PBEsol run on ZnGeO3 (R-3c) finished: V/N = 11 Å³/atom
HSE06 run on Sr2PbO4-type SnCd₂O₄, applied [001]–[010] shear of +2.4% finished: ⟨d_NN⟩ = 2.121 Å, smallest first-neighbour distance of tin = 2.046 Å, distance from Sn to its farthest first-shell neighbor = 2.102 Å
r2SCAN run on Zn₄TiHf (Pmmm) finished: formation energy per atom = -0.2 eV atom⁻¹
PET-OMat-S (machine-learned potential) run on HgMnSe2 (R3m) (remark: not the ground state) finished: V/N = 28 Å³/atom
HISS run on CaLa2SiN (P4/mmm) finished: DOS within ~0.2 eV of E_F = 0.309 states/eV per atom
HSE06 run on ZrSiO₄ (P6₃mc) finished: calculated bandgap energy = 6.4 eV; vs measured: ZrSiO4 (I41/amd): band gap 7.1 eV (estimate from synchrotron-excited luminescence spectra)
optB88-vdW run on PtMo (P-6m2), keeping the MoRu lattice finished: DOS within ~0.2 eV of E_F = 0.733 states/eV per atom, avg. Fermi velocity v_F = 5.918 10⁵ m/s, Drude plasma energy ħω_p averaged over directions = 7.324 eV, ω_p (basal plane) = 7.510 eV, bare c-axis plasma frequency ω_p,c = 6.939 eV, direction-averaged ρλ = 6.113 10⁻¹⁶ Ω m²
HSE06+BSE run on scheelite-type CaMoO4 (I41/a), -1.5% uniaxial strain along [110] finished: ground-state direct-exciton binding energy = 1.394 eV, photon energy of the first optically allowed exciton resonance = 3.973 eV, refractive index at 589 nm including excitonic effects = 2.080; vs measured: unstrained CaMoO4 (powellite, tetragonal, I41/a): refractive index 1.974 (at 589 nm)
PET-MAD-S 1.6 (machine-learned potential) run on BaHN (Pnma) finished: formation energy per atom = -0.7 eV atom⁻¹; vs measured: BaHN (Fm-3m): formation enthalpy -0.777 eV/atom (298 K)
PET-OMat-S (machine-learned potential) run on Al₃NiCo₂ (C2/m) (remark: without LO-TO splitting) finished: highest Γ-point phonon frequency = 396 cm^-1
PET-OMat-S (machine-learned potential) run on PbSn₂Ca₃Te₆ (C2/m) finished: Voigt–Reuss–Hill shear modulus = 21.43 GPa, VRH-averaged elastic modulus E = 54.33 GPa, maximum zone-centre vibrational frequency of the computational cell = 151.8 cm^-1, excess enthalpy over a mechanical mixture of P4/mmm CaSnTe₂ and P4/mmm CaPbTe₂ = -0.582 meV per atom, ν_H = 0.268, polycrystalline longitudinal sound velocity = 3.499 km/s
PBEsol run on LaAuSn (P63mc), -1% biaxial strain in the (0001) plane finished: min. optical phonon freq. at Γ (imag. as negative) = 55.87 cm^-1
r2SCAN run on ZnCaTeO₅ (C2/c) (remark: doubtful) finished: orientationally averaged effective hole mass (harmonic average) = 1.987 mₑ
r2SCAN run on PtK₂Cl₄ (P4/mmm) finished: formation energy per atom = -1.6 eV atom⁻¹; vs measured: formation enthalpy -1.581 eV/atom (298 K)
r2SCAN run on Au₃AgBr₃I (Cm) finished: crystal density = 6.643 g cm⁻³, ⟨d_NN⟩ = 2.487 Å, cell length a = 8.658 Å, b = 8.923 Å, lattice parameter c = 6.947 Å, β angle of the conventional unit cell = 97.07 °
HSEsol run on Cu₄AuSb (F-43m) finished: bulk elastic modulus = 130 GPa